PBEsol gives In2CS [P3m1] (under +1% of biaxial strain in the (0001) plane (on the ordered crystal's own axes)) a unit-cell parameter a of 3.828 Å and a lattice parameter c of 6.586 Å. PBE+D3(BJ) gives selenium-site chlorine (ClSe) (next to 3 Ga) in trigonal GaIn3Te2Se2 [P3m1] (1 of 8 replaced) a unit-cell parameter a of 4.140 Å, a lattice parameter c of 16.91 Å, an average distance from the dopant site to its 3 nearest neighbors of 2.674 Å and a volume change per atom of 1.078 %. PBE predicts that δ′-Ti2N [I41/amd] has a unit-cell parameter a of 4.149 Å and a lattice parameter c of 8.870 Å. In the lab, Ti2N (I41/amd) shows a = 4.14, c = 8.805 Å (α, tetragonal). PBEsol gives sulfur-site chlorine (ClS) in shandite-type Sn2Ni3S2 [R-3m] (1 of 8 replaced) a unit-cell parameter a of 5.435 Å, a lattice parameter c of 13.08 Å, an average distance from the dopant site to its 3 nearest neighbors of 2.237 Å and a volume change per atom of 0.794 %. r2SCAN gives phosphorus-site germanium (GeP) (site 3 of 3) in monoclinic Nb3TaAsP3 [Cm] (1 of 9 replaced) a unit-cell parameter a of 12.01 Å, a unit-cell parameter b of 3.379 Å, a lattice parameter c of 6.764 Å, an average distance from the dopant site to its 6 nearest neighbors of 2.599 Å and a volume change per atom of 0.938 %. PBEsol gives trigonal Al2SrSi2 [P-3m1] a unit-cell parameter a of 4.178 Å, a lattice parameter c of 7.329 Å, a density of 2.965 g/cc, an average nearest-neighbour interatomic distance of 2.644 Å and a shortest interatomic distance of 2.521 Å. Experimentally, it has a = 4.183, c = 7.41 Å (single crystal, 90 K, single-crystal diffraction). PBEsol gives Se substituting for Sb (next to 4 Nb and 2 Ta) in TaNbSb2 [Imm2] (25% Se) a unit-cell parameter a of 3.631 Å, a unit-cell parameter b of 3.646 Å, a lattice parameter c of 12.02 Å, an average distance from the dopant site to its 6 nearest neighbors of 2.686 Å and a volume change per atom of -3.810 %. PBEsol gives trigonal Mg3Sb2 a unit-cell parameter a of 4.555 Å and a lattice parameter c of 7.181 Å. Measurements on Mg3Sb2 (P-3m1) find a = 4.582, c = 7.244 Å (hexagonal). PBE gives Te substituting for P in In2PAs [P213] (25% Te) a unit-cell parameter a of 7.564 Å, an average distance from the dopant site to its 4 nearest neighbors of 2.978 Å and a volume change per atom of 5.959 %. PBE+D3(BJ) gives zirconium-site scandium (ScZr) in trigonal ZrTi2S6 [P-3m1] (1 of 4 replaced) a unit-cell parameter a of 3.460 Å, a lattice parameter c of 16.46 Å, an average distance from the dopant site to its 6 nearest neighbors of 2.512 Å and a volume change per atom of -1.405 %. rev-vdW-DF2 gives hexagonal MoWTe4 [P-6m2] ((0001) biaxial strain, ε∥ = +1%) a unit-cell parameter a of 3.571 Å and a lattice parameter c of 14.00 Å. PBEsol gives rhombohedral HfCaO2F2 [R3m] a unit-cell parameter a of 3.668 Å, a lattice parameter c of 18.54 Å, a density of 6.655 g/cc, an average nearest-neighbour interatomic distance of 2.139 Å and a shortest interatomic distance of 1.940 Å. PBE gives titanium-site tantalum (TaTi) in cubic Co4CrTi [F-43m] (1 of 4 replaced) a unit-cell parameter a of 6.621 Å, an average distance from the dopant site to its 16 nearest neighbors of 2.781 Å and a volume change per atom of 0.224 %. PBE predicts that a (111)-oriented slab of PdNi3 (≈8-Å-thick layer) has a unit-cell parameter a of 5.155 Å, an average nearest-neighbour interatomic distance of 2.525 Å and a vertical height h between the lowest and highest atoms of 6.436 Å. PBE predicts that tetragonal GaInCu2Se4 [I-4] has a unit-cell parameter a of 5.777 Å and a lattice parameter c of 11.54 Å. PBEsol predicts that molybdenum-site tungsten (WMo) in hexagonal MoNbN2 [P-6m2] (1 of 9 replaced) has a unit-cell parameter a of 2.891 Å, a lattice parameter c of 5.679 Å, an average distance from the dopant site to its 6 nearest neighbors of 2.154 Å and a volume change per atom of 0.065 %. r2SCAN predicts that gold-site magnesium (MgAu) (2-fold site) in orthorhombic PbAu2P2 [Cmcm] (1 of 12 replaced) has a unit-cell parameter a of 3.265 Å, a unit-cell parameter b of 11.58 Å, a lattice parameter c of 11.24 Å, an average distance from the dopant site to its 2 nearest neighbors of 2.527 Å and a volume change per atom of 0.603 %. PBE predicts that molybdenum-site tungsten (WMo) in rhombohedral MoNbCN [R3m] (1 of 7 replaced) has a unit-cell parameter a of 3.145 Å, a lattice parameter c of 15.26 Å, an average distance from the dopant site to its 3 nearest neighbors of 2.096 Å and a volume change per atom of 0.064 %. PBEsol gives Pb substituting for Al (site 2 of 2) in Na2AgAl3O6 [C2/m] (1 in 12) a unit-cell parameter a of 11.15 Å, a unit-cell parameter b of 8.798 Å, a lattice parameter c of 5.100 Å, an average distance from the dopant site to its 6 nearest neighbors of 2.239 Å and a volume change per atom of 4.326 %. PBEsol gives an isolated sheet of Si3As2P (remark: doubtful: the k-mesh, or the interpolation on it, may be too coarse) a unit-cell parameter a of 3.648 Å and a unit-cell parameter b of 20.68 Å. LDA gives monoclinic Ge3Si3N8 [Pm] a unit-cell parameter a of 7.770 Å, a unit-cell parameter b of 2.978 Å and a lattice parameter c of 7.802 Å. PBE gives Mg2HgZn2Te5 [R3m] a unit-cell parameter a of 4.524 Å, a lattice parameter c of 55.71 Å, a density of 5.135 g/cc, an average nearest-neighbour interatomic distance of 2.745 Å and a shortest interatomic distance of 2.680 Å. PBE gives Cd substituting for Al in InAlAsSb [Pmm2] (25% Cd) a unit-cell parameter a of 4.396 Å, a unit-cell parameter b of 4.414 Å, a lattice parameter c of 6.248 Å, an average distance from the dopant site to its 4 nearest neighbors of 2.717 Å and a volume change per atom of 2.193 %. PBEsol predicts that titanium-site indium (InTi) in tetragonal SnTiSrBaO6 [I-4] (1 of 4 replaced) has a unit-cell parameter a of 5.706 Å, a lattice parameter c of 8.143 Å, an average distance from the dopant site to its 6 nearest neighbors of 2.111 Å and a volume change per atom of 2.583 %.